BiSb₃Se₃Te₃ (Cm)
functional: PBE0@PBE
remark: doubtful
calculated widest gap near the Fermi level: 0.321 eV
calculated gap between filled and empty levels: 0.321 eV

SrZn₂P₂ (P3̄m1), As replacing P (As_P), substituted fraction x = 1/12
functional: HSE06
calculated widest gap near the Fermi level: 1.428 eV
calculated gap between filled and empty levels: 1.428 eV
measured: undoped SrZn2P2 (P-3m1): band gap 1.7 eV (powder, diffuse reflectance)

Li₂ZnCl₄ (I4₁/amd), Se replacing Cl (Se_Cl), substituted fraction x = 1/16
functional: PBE0
remark: doubtful
calculated widest gap near the Fermi level: 3.300 eV
net spin moment of the cell: 1 μB
largest spin moment on one atom: 0.535 μB

rutile GeO2 (P42/mnm)
functional: PBE0@PBE
calculated widest gap near the Fermi level: 4.314 eV
calculated gap between filled and empty levels: 4.314 eV
measured: optical gap 5.35 eV (rutile, direct-allowed transition)

beta-Zr₂N₂S, Cl replacing S (Cl_S), substituted fraction x = 1/6
functional: PBE
calculated widest gap near the Fermi level: 0.644 eV
calculated gap between filled and empty levels: 0.000 eV
measured: Zr2N2S (P63/mmc): optical gap 2.9 eV (film, nanostructure, 99 nm, ellipsometry)

4H-ZnS (P6₃mc)
functional: LDA
calculated widest gap near the Fermi level: 2.156 eV
calculated gap between filled and empty levels: 2.156 eV
measured: band gap 3.85 eV (4H)

Sc3AlN4 (P-43m), neutral Al-on-Sc antisite, 32-atom cell
functional: r2SCAN
calculated widest gap near the Fermi level: 2.910 eV
calculated gap between filled and empty levels: 2.910 eV

TiSiC2 (R3m), under -1% of biaxial strain in the (0001) plane (on the ordered crystal's own axes)
functional: LDA
calculated widest gap near the Fermi level: 1.177 eV
calculated gap between filled and empty levels: 1.177 eV

GeSi11 (P1), B substituting for Si (site 4 of 6), 1 in 33
functional: PBE
remark: doubtful: the k-points may have missed a band edge, or a crossing of bands
calculated widest gap near the Fermi level: 0.468 eV
calculated gap between filled and empty levels: 0.000 eV

SnGeSi₂O₈ (Cmm2), neutral Ge on the Si site (Ge_Si) (site 1 of 2), calculated in a cell of 24 atoms
functional: HSE06@PBE
calculated widest gap near the Fermi level: 4.308 eV
calculated gap between filled and empty levels: 4.308 eV

zinc-blende AlP (F-43m)
functional: PBE0
calculated widest gap near the Fermi level: 3.121 eV
calculated gap between filled and empty levels: 3.121 eV
measured: band gap 2.5 eV (0 K)

MgCdF₄ (P4/mmm), neutral Mg on the Cd site (Mg_Cd), calculated in a cell of 24 atoms
functional: LAK
calculated widest gap near the Fermi level: 4.846 eV
calculated gap between filled and empty levels: 4.846 eV